Calculated properties

Q: What does DFT (r2SCAN) give for LaMg$_2$ (space group Fd$\bar{3}$m)?
A: The volume is 28.3 Å³ per atom.
Measurements on it find a volume of 28.14 Å³/atom (diffraction).

Task: estimate the PBEsol on HSE06 bands+SOC result for GaBP$_2$ (space group P$\bar{4}$m2) ((001) plane strained biaxially by -1%) (remark: doubtful).
Answer: electron mobility at 300 K (in the strained plane, on average) 920.2 cm²/(V s) and hole mobility at 300 K (normal to the strained plane) 746.4 cm²/(V s)

Task: estimate the GLLB-SC result for PbCdS$_2$ (space group P$\bar{4}$m2) (same cell size and shape as CdHgS$_2$).
Answer: hole mass (harmonic mean over directions) 0.682 m_e

Q: What does MACE-MPA-0 (machine-learned potential) give for Mo$_2$Ta (space group I4/mmm)?
A: The formation energy is -0.16 eV per atom.

Task: estimate the DFT (r2SCAN) result for TaHf$_2$C$_3$ (space group P$\bar{3}$m1) (remark: without LO-TO splitting).
Answer: highest zone-center phonon frequency 662 cm⁻¹

Task: estimate the HSE06@PBE result for ordered AlP$_{0.25}$As$_{0.75}$ (space group I$\bar{4}$2m).
Answer: calculated smallest direct gap 2.117 eV

Task: estimate the PET-OMAD-S+D3(BJ) (machine-learned potential) result for LuVS4 (space group I41/amd).
Answer: volume 21.6 Å³ per atom

Q: What does DFT (PBE) give for Ti$_2$CN (space group P4/mmm)?
A: The density of states within about 0.4 eV of the Fermi level is 0.309 states/eV per atom.

Task: estimate the WC result for zinc-blende BP (space group F-43m).
Answer: calculated smallest direct gap 3.421 eV
In experiments on BP (F-43m), the smallest direct gap is 4.25 eV (film, photo- and electroreflectance).

Q: What does DFT (LDA) give for AuLaGe (space group P6$_3$mc) (P = 0.5 GPa) (remark: doubtful)?
A: The density of states within about 0.2 eV of the Fermi level is 0.293 states/eV per atom.

Task: estimate the DFT (PBEsol) result for K4HBr3 (space group Pm-3m).
Answer: shear modulus (Hill average) 8.40 GPa, Young's modulus (Hill average) 21.30 GPa, highest zone-centre vibration of the computed cell 296.1 cm⁻¹, Poisson's ratio (Hill average) 0.267, longitudinal speed of sound in a polycrystal 3.277 km/s and transverse speed of sound in a polycrystal 1.848 km/s

Q: What does DFT (LDA) give for half-Heusler BiCoZr?
A: The formation energy is -0.48 eV per atom.

Task: estimate the DFT (PBE) result for ordered Ge$_{0.25}$Si$_{0.75}$ (space group P3m1) (-0.5% [0001] uniaxial strain).
Answer: mean electron effective mass 0.29 electron masses

Task: estimate the PET-OMAD-S (machine-learned potential) result for yttrium hexaboride (space group Pm$\bar{3}$m) (P = 10 GPa).
Answer: volume 9.1 Å³ per atom

Task: estimate the PBE+D3 result for wurtzite CdS (space group P63mc) (at 4.5 GPa).
Answer: mean electron effective mass 0.14 electron masses
In experiments on CdS (P63mc) at ambient pressure, the electron mass is 0.21 m_e (average weighted mass).

Q: What does DFT (r2SCAN) give for Ge3Si5 (space group P-4m2)?
A: The calculated band gap is 0.69 eV.

Task: estimate the DFT (PBE) result for SrGaSiH (space group P3m1) (+1% biaxial strain in the (0001) plane).
Answer: hole mass (harmonic mean over directions) 0.487 m_e, energy relative to the unstrained cell 1.572 meV/atom and mean in-plane stress, positive in tension 1.526 GPa

Q: What does DFT (r2SCAN) give for ZrCO$_4$ (space group I4$_1$/amd)?
A: The hole mass (harmonic mean over directions) is 2.199 m_e.

Q: What does non-SCC DFTB (tight binding) give for w-BN (space group P63mc) (-2% biaxial strain in the (10-10) plane)?
A: The lowest optical phonon at the zone centre (negative if imaginary) is 474.0 cm⁻¹.

Q: What does modified Tersoff (force field) give for hexagonal diamond Si (space group P63/mmc) (+0.5% uniaxial strain along [11-20])?
A: The energy relative to the unstrained cell is 0.281 meV/atom and the uniaxial stress, positive in tension is 0.895 GPa.

Q: What does MACE-MPA-0+D3(BJ) (machine-learned potential) give for cubic caesium cadmium chloride (space group Pm$\bar{3}$m)?
A: The volume is 29.3 Å³ per atom.
Measurements on it find a volume of 28.12 Å³/atom (diffraction).

Task: estimate the DFT (r2SCAN) result for L10 CuNi (space group P4/mmm).
Answer: resistivity at 300 K 4.0 μΩ cm

Q: What does GLLB-SC give for rock-salt calcium selenide (space group Fm$\bar{3}$m) ((001) plane strained biaxially by -1.2%)?
A: The calculated smallest direct gap is 4.754 eV.
Measurements on unstrained CaSe (Fm-3m) find a smallest direct gap of 4.9 eV (at an unstated temperature).

Task: estimate the DFT (PBEsol) result for CrB-type nickel monoboride ((001) plane strained biaxially by +1%).
Answer: lowest optical phonon at the zone centre (negative if imaginary) 204.5 cm⁻¹, electron-phonon coupling constant λ 0.226 and electrons' mean free path at 300 K 11.42 nm

Task: estimate the DFT (r2SCAN) result for rock-salt tin arsenide (space group Fm$\bar{3}$m) (-1% [001] uniaxial strain).
Answer: resistivity from phonons at 300 K (in the basal plane) 9.421 μΩ cm, resistivity from phonons at 300 K (along c) 8.248 μΩ cm, electron-phonon coupling constant λ 0.534 and electrons' mean free path at 300 K 10.77 nm
Experiment gives unstrained SnAs (Fm-3m) a resistivity of 50 μΩ cm (298 K) and an electron–phonon coupling constant of 0.62 (by McMillan's formula, from transport and heat capacity measurements).

Task: estimate the DFT (PBE) result for IrZrSi$_3$ (space group I4mm) (same cell size and shape as LaIrSi$_3$).
Answer: density of states within about 0.2 eV of the Fermi level 0.488 states/eV per atom

Q: What does DFT (PBEsol) give for TaMoN2 (space group Imm2)?
A: The Poisson's ratio (Hill average) is 0.247, the longitudinal speed of sound in a polycrystal is 7.354 km/s, the transverse speed of sound in a polycrystal is 4.263 km/s and the elastic Debye temperature is 648.0 K.

Q: What does PET-OMat-S (machine-learned potential) give for niobium metal (space group Im$\bar{3}$m) (P = 12 GPa)?
A: The volume is 17.2 Å³ per atom.
Measurements on Nb (Im-3m) at ambient pressure find a volume of 17.98 Å³/atom (diffraction).

Q: What does DFT (r2SCAN) give for Ta3VC4 (space group Cmmm) (on the lattice of Ta3NbC4)?
A: The density of states within about 0.2 eV of the Fermi level is 0.382 states/eV per atom.

Q: What does DFT (PBEsol) give for thortveitite (scandium disilicate)?
A: The volume is 11.5 Å³ per atom.
As measured, it has a volume of 11.47 Å³/atom (diffraction).

Q: What does HSE06@PBE give for Ca2ZnN2 (space group I4/mmm)?
A: The calculated smallest direct gap is 1.977 eV.
Experiment gives Ca2ZnN2 (I4/mmm) a smallest direct gap of 1.9 eV (crystalline Ca2ZnN2, powder).

Q: What does DFT (PBEsol) give for Ru$_2$YGe$_2$ (space group I4/mmm)?
A: The elastic constant C33 is 222.2 GPa, the elastic constant C44 is 57.09 GPa, the Poisson's ratio (Hill average) is 0.317, the longitudinal speed of sound in a polycrystal is 5.258 km/s, the transverse speed of sound in a polycrystal is 2.721 km/s and the elastic Debye temperature is 350.4 K.